Calculated properties

* Pb2CdI6 (space group P3m1, no. 156): rev-vdW-DF2 arithmetic mean of the Voigt and Reuss shear moduli 6.93 GPa, aggregate Young's modulus Y (VRH) 18.01 GPa, C11 28.03 GPa, C12 12.75 GPa, C13 8.93 GPa
* ScTaFe2 (space group Fm-3m, no. 225): SevenNet-l3i5 (machine-learned potential) arithmetic mean of the Voigt and Reuss shear moduli 49.23 GPa, aggregate Young's modulus Y (VRH) 135.0 GPa, C11 253.9 GPa, C12 134.6 GPa, C44 43.28 GPa, isotropic Poisson ratio (VRH) 0.371
* α-quartz silica (space group P3121, no. 152): BKS (force field) arithmetic mean of the Voigt and Reuss shear moduli 41.39 GPa, aggregate Young's modulus Y (VRH) 92.68 GPa, C11 89.11 GPa, C12 9.09 GPa, C13 15.88 GPa, C33 108.1 GPa [measured: shear modulus = 29.47 GPa (quartz, single crystal, effective shear modulus of the quartz crystal microbalance plate, not an isotropic average), Young's modulus = 76 GPa (quartz, single crystal, whisker, tensile along whisker axis), C11 = 86.74 GPa (alpha quartz, single crystal), C12 = 7.1 GPa (α-quartz, 300 K, constant electric field, adiabatic), C13 = 11.85 GPa (303 K, resonant ultrasound spectroscopy), C33 = 107 GPa (quartz, single crystal, adiabatic)]
* HfNb3O8 (space group Cmmm): MACE-MPA-0 (machine-learned potential) arithmetic mean of the Voigt and Reuss shear moduli 77.50 GPa, aggregate Young's modulus Y (VRH) 208.5 GPa
* Ca3Ag3P2Sb (space group P-6, no. 174): PET-OMat-S (machine-learned potential) arithmetic mean of the Voigt and Reuss shear moduli 32.74 GPa, aggregate Young's modulus Y (VRH) 82.67 GPa, C11 100.8 GPa, C12 38.94 GPa, C13 35.80 GPa, C33 100.1 GPa
* PbSi2Ge3 (space group Cm), on the lattice of SnSi2Ge3: MACE-MPA-0 (machine-learned potential) arithmetic mean of the Voigt and Reuss shear moduli 25.94 GPa, aggregate Young's modulus Y (VRH) 69.06 GPa
* Al4PAs3 (space group Amm2, no. 38): GFN1-xTB (tight binding) arithmetic mean of the Voigt and Reuss shear moduli 30.39 GPa, aggregate Young's modulus Y (VRH) 79.46 GPa
* Al3PAsSb (space group Imm2, no. 44): r2SCAN arithmetic mean of the Voigt and Reuss shear moduli 41.88 GPa, aggregate Young's modulus Y (VRH) 105.3 GPa, isotropic Poisson ratio (VRH) 0.257, empirical Vickers hardness estimate 6.324 GPa, longitudinal wave velocity of the polycrystalline aggregate 6.009 km s⁻¹
* In4PAs2Sb (space group I-42m, no. 121): PET-OMAD-S (machine-learned potential) arithmetic mean of the Voigt and Reuss shear moduli 25.16 GPa, aggregate Young's modulus Y (VRH) 65.27 GPa, C11 76.25 GPa, C12 43.12 GPa, C13 42.78 GPa, C33 72.38 GPa
* CdZn2Sc2O6 (space group R3m, no. 160): SevenNet-0 (machine-learned potential) arithmetic mean of the Voigt and Reuss shear moduli 39.84 GPa, aggregate Young's modulus Y (VRH) 108.8 GPa, C11 202.3 GPa, C12 123.2 GPa, C13 89.37 GPa, C33 210.9 GPa
* Ga4Te2SeS (space group P3m1): PET-MAD-S 1.6+D3(BJ) (machine-learned potential) arithmetic mean of the Voigt and Reuss shear moduli 19.29 GPa, aggregate Young's modulus Y (VRH) 47.62 GPa, C11 86.43 GPa, C12 22.60 GPa, C13 10.13 GPa, C33 36.96 GPa
* HfZrS4 (space group P-3m1), on the lattice of HfTiS4: PET-OMat-S+D3(BJ) (machine-learned potential) arithmetic mean of the Voigt and Reuss shear moduli 37.35 GPa, aggregate Young's modulus Y (VRH) 93.01 GPa, C11 156.1 GPa, C12 40.53 GPa, C13 20.69 GPa, C33 93.83 GPa
* LiNO3 (space group R-3c): MACE-MPA-0 (machine-learned potential) arithmetic mean of the Voigt and Reuss shear moduli 25.86 GPa, aggregate Young's modulus Y (VRH) 64.63 GPa, C11 88.97 GPa, C12 30.26 GPa, C13 17.13 GPa, C33 82.40 GPa
* TaB2 (space group P63/mmc): PBEsol arithmetic mean of the Voigt and Reuss shear moduli 243.8 GPa, aggregate Young's modulus Y (VRH) 574.3 GPa, C11 583.6 GPa, C12 130.2 GPa, C13 147.1 GPa, C33 664.5 GPa [measured: TaB2 (P6/mmm): shear modulus = 228 GPa (powder), Young's modulus = 551 GPa]
* Cu3ZnO4 (space group Pm-3m, no. 221): SevenNet-l3i5 (machine-learned potential) arithmetic mean of the Voigt and Reuss shear moduli 48.27 GPa, aggregate Young's modulus Y (VRH) 132.2 GPa, C11 207.5 GPa, C12 148.5 GPa, C44 67.14 GPa
* Ta2WMo3C6 (space group Cm, no. 8): PET-OMat-S (machine-learned potential) arithmetic mean of the Voigt and Reuss shear moduli 168.1 GPa, aggregate Young's modulus Y (VRH) 425.4 GPa
* Cs2PtI6 (space group Fm-3m): MACE-MPA-0+D3(BJ) (machine-learned potential) arithmetic mean of the Voigt and Reuss shear moduli 5.81 GPa, aggregate Young's modulus Y (VRH) 14.92 GPa, C11 16.70 GPa, C12 8.88 GPa, C44 7.59 GPa, isotropic Poisson ratio (VRH) 0.283
* GaAl4PAs4 (space group R3m, no. 160): GFN1-xTB (tight binding) arithmetic mean of the Voigt and Reuss shear moduli 30.32 GPa, aggregate Young's modulus Y (VRH) 78.79 GPa, C11 113.3 GPa, C12 45.33 GPa, C13 37.83 GPa, C33 120.1 GPa
* LaY (space group R-3m): PET-OMat-S (machine-learned potential) arithmetic mean of the Voigt and Reuss shear moduli 20.92 GPa, aggregate Young's modulus Y (VRH) 50.89 GPa, C11 62.91 GPa, C12 17.81 GPa, C13 11.54 GPa, C33 61.86 GPa
* zincblende indium phosphide (space group F-43m, no. 216): WC arithmetic mean of the Voigt and Reuss shear moduli 32.44 GPa, aggregate Young's modulus Y (VRH) 83.91 GPa, C11 95.56 GPa, C12 53.65 GPa, C44 43.48 GPa [measured: shear modulus = 34.3 GPa (isotropic average of measured elastic constants), Young's modulus = 89 GPa, C11 = 102.2 GPa (zinc-blende, single crystal, 298 K, average of three measurements, ultrasound velocity), C12 = 56.1 GPa (298 K), C44 = 46 GPa (single crystal, 298 K)]
* Mn3Co2Pt5 (space group P2/m, no. 10): SevenNet-l3i5 (machine-learned potential) arithmetic mean of the Voigt and Reuss shear moduli 73.24 GPa, aggregate Young's modulus Y (VRH) 192.3 GPa, isotropic Poisson ratio (VRH) 0.313, longitudinal wave velocity of the polycrystalline aggregate 4.253 km s⁻¹, shear sound speed (polycrystalline) 2.220 km s⁻¹, θD from the mean sound velocity 306.4 K
* molybdenum phosphide (MoP) (space group I41md, no. 109): PET-OMAD-S (machine-learned potential) (remark: doubtful: differences from other cells or methods may come from unequal k-meshes, smearings or other settings) arithmetic mean of the Voigt and Reuss shear moduli 89.91 GPa, aggregate Young's modulus Y (VRH) 237.4 GPa, C11 331.5 GPa, C12 197.9 GPa, C13 162.6 GPa, C33 287.2 GPa
* AgTlSe (space group Pnma, no. 62), cell parameters taken from AgTlTe: PBEsol arithmetic mean of the Voigt and Reuss shear moduli 13.17 GPa, aggregate Young's modulus Y (VRH) 34.11 GPa, isotropic Poisson ratio (VRH) 0.295, longitudinal wave velocity of the polycrystalline aggregate 2.368 km s⁻¹, shear sound speed (polycrystalline) 1.277 km s⁻¹, θD from the mean sound velocity 141.8 K
* Pd4Au3Ag2Sn3 (space group P-3m1, no. 164): PET-OMat-S (machine-learned potential) arithmetic mean of the Voigt and Reuss shear moduli 11.80 GPa, aggregate Young's modulus Y (VRH) 34.13 GPa, C11 147.6 GPa, C12 91.80 GPa, C13 84.08 GPa, C33 141.3 GPa
* InGaAlP3 (space group P3m1, no. 156): PET-OMat-S (machine-learned potential) arithmetic mean of the Voigt and Reuss shear moduli 40.18 GPa, aggregate Young's modulus Y (VRH) 101.4 GPa, C11 128.6 GPa, C12 42.88 GPa, C13 36.96 GPa, C33 147.8 GPa
* ZnAl6SiN8 (space group Pm, no. 6): PET-OMat-S (machine-learned potential) arithmetic mean of the Voigt and Reuss shear moduli 119.9 GPa, aggregate Young's modulus Y (VRH) 296.9 GPa
* GaAlAsSb (space group R3m, no. 160): PET-OMat-S (machine-learned potential) arithmetic mean of the Voigt and Reuss shear moduli 32.89 GPa, aggregate Young's modulus Y (VRH) 82.32 GPa, C11 106.5 GPa, C12 33.40 GPa, C13 26.67 GPa, C33 110.6 GPa
* Ba3ZrHf2O9 (space group P4/mmm): LDA arithmetic mean of the Voigt and Reuss shear moduli 110.6 GPa, aggregate Young's modulus Y (VRH) 276.2 GPa, C11 371.3 GPa, C12 88.70 GPa, C13 88.77 GPa
* ZrC (space group F-43m), on the lattice of SnC: PBEsol arithmetic mean of the Voigt and Reuss shear moduli 35.60 GPa, aggregate Young's modulus Y (VRH) 99.32 GPa, C11 185.3 GPa, C12 143.5 GPa, C44 50.87 GPa [measured: unstrained ZrC (Fm-3m): shear modulus = 173 GPa (298 K); unstrained ZrC (cubic, Fm-3m): Young's modulus = 407 GPa (polycrystal, 293 K)]
* Ni4TiSiO8 (space group F-43m, no. 216): rigid-ion Morse (force field) arithmetic mean of the Voigt and Reuss shear moduli 88.20 GPa, aggregate Young's modulus Y (VRH) 227.4 GPa, C11 269.4 GPa, C12 134.7 GPa, C44 105.6 GPa, isotropic Poisson ratio (VRH) 0.289
* TaRh2CuAl8 (space group Cmmm, no. 65): MACE-MPA-0 (machine-learned potential) arithmetic mean of the Voigt and Reuss shear moduli 52.46 GPa, aggregate Young's modulus Y (VRH) 136.8 GPa
* Co3Ni3Cu2 (space group Pmm2): EAM (force field) arithmetic mean of the Voigt and Reuss shear moduli 71.77 GPa, aggregate Young's modulus Y (VRH) 187.8 GPa, isotropic Poisson ratio (VRH) 0.308, longitudinal wave velocity of the polycrystalline aggregate 5.396 km s⁻¹, shear sound speed (polycrystalline) 2.841 km s⁻¹, θD from the mean sound velocity 422.6 K